First-principles data

With HSE06, we obtain for double perovskite Sr$_2$LuBiO$_6$ a calculated energy band gap of 3.77 eV. Calculations on cotunnite-type ThS$_2$ with optB86b-vdW yield a mean atomic volume of 22.2 Å3/atom. Experiment gives ThS2 (Pnma) a volume of 22.29 Å³/atom (diffraction). Calculations on monoclinic La$_4$GaTe$_3$ (space group P2/c) with r2SCAN yield a resistivity ρ at 300 K of 48.8 micro-ohm cm. Calculations on monoclinic Sc$_2$Ti$_2$O$_7$ (space group C2/m) with PBE0, of the electrons alone, at long wavelengths yield a birefringence Δn of 0.089 and a refractive index (RI) of 1.980.